Computed values

Crystal	Symmetry	System	lab value	Theory	Result
Th3P4-type Th₃Sb₄	-	-	-	DFT (r2SCAN)	net spin moment 0.00 μB per atom
Rb₂NaRhF₆	Fm-3m, #225	-	-	hybrid DFT (HSE06)	computed E_g^dir 4.52 eV
ZnZrNI₃	Pmmn, #59	-	-	r2SCAN+rVV10	net spin moment 0.00 μB per atom
BaInPF	R-3m, #166	-	-	DFT (r2SCAN)	net spin moment 0.00 μB per atom
HgZrO3	C2/m	-	-	r2SCAN, of the electrons alone	birefringence 0.372; index of refraction 2.084
IrGe	Pnma	-	-	DFT (r2SCAN)	net spin moment 0.00 μB per atom
Ti6MoGe	I4/mmm	-	-	DFT (r2SCAN)	volume per atom 16.4 Å3/atom
TmPd₄Al	I4/mmm, #139	-	-	DFT (r2SCAN)	formation energy -0.99 eV atom⁻¹
Sc₂RuZn	Fm-3m, #225	-	-	DFT (r2SCAN)	formation energy -0.52 eV atom⁻¹
YbAuCd	P-62m, #189	-	-	DFT (r2SCAN)	calculated density 11.67 g/cc; formation energy with respect to competing phases -28 meV per atom; energy of cohesion 2.88 eV atom⁻¹; DOS(E_F) 0.79 per eV per atom
K₂TeOF₄	Cmcm, #63	-	-	DFT (r2SCAN)	net spin moment 0.00 μB per atom
SrGaH₅	R-3c, #167	-	-	r2SCAN+rVV10	volume per atom 10.7 Å3/atom
TiOF2	P-6m2	-	-	DFT (r2SCAN)	ε_∞ 3.00; minimum optical vibrational frequency -35 1/cm; highest optical phonon frequency for q → 0 including the nonanalytic term 981 1/cm; largest principal refractive index 1.80; largest principal Born effective charge of Ti 6.80 e
Ga₃Sb₂As	Cmc2₁, #36	-	-	r2SCAN+rVV10, averaged at 300 K	⟨m_h*⟩ 0.45 m0
Rb₂KTlCl₄	R-3m, #166	-	-	r2SCAN+rVV10	net spin moment 0.00 μB per atom
TlNbI₆	R-3, #148	-	-	DFT (r2SCAN)	ε_∞ 10.57
Na4CdAs2	R-3m	-	-	a calculation of effective masses (r2SCAN on HSE06's structure, without spin-orbit coupling)	minimum eigenvalue of the hole effective-mass tensor 1.15 m0; hole effective mass in the heaviest direction 1.67 m0; splitting between the top two valence bands at the VBM 0.00 eV; minimum CB to CB+1 separation ΔE_min around the CBM 2.29 eV; smallest separation ΔE_min to the next band for near-edge hole states 0.00 eV; r2SCAN mean effective mass m* of the heavier carrier type 1.28 m0
huntite-type HoGa₃(BO₃)₄	-	-	-	DFT (r2SCAN)	formation energy -2.60 eV atom⁻¹
SrB₂O₄	Pbcn, #60	compare: structure	-	DFT (LDA)	computed E_g (LDA) 5.07 eV
KNi₃InS₂	R-3m, #166	-	-	DFT (r2SCAN)	computed bandgap 0.00 eV
KH	Fm-3m, #225	-	-	rev-vdW-DF2	net spin moment 0.00 μB per atom
double perovskite Cs₂NaLaCl₆	-	-	-	DFT (LDA)	TD-DFT optical penetration depth δ_p at λ = 30.4 nm 107.6 nm; TD-DFT optical penetration depth δ_p at λ = 58.4 nm 13.2 nm; TDDFT reflectance at 30.4 nm 0.33 %; TDDFT reflectance at 58.4 nm 5.3 %; α⁻¹(30.4 nm)/α⁻¹(58.4 nm) 8.1
Ti₂Cu	I4/mcm, #140	-	Ti2Cu (I4/mmm): formation enthalpy = -24.6 kJ/mol (calorimetry)	r2SCAN+rVV10	formation energy -0.01 eV atom⁻¹
MgSbAs	I2₁2₁2₁, #24	-	-	hybrid DFT (HSE06)	computed bandgap 1.38 eV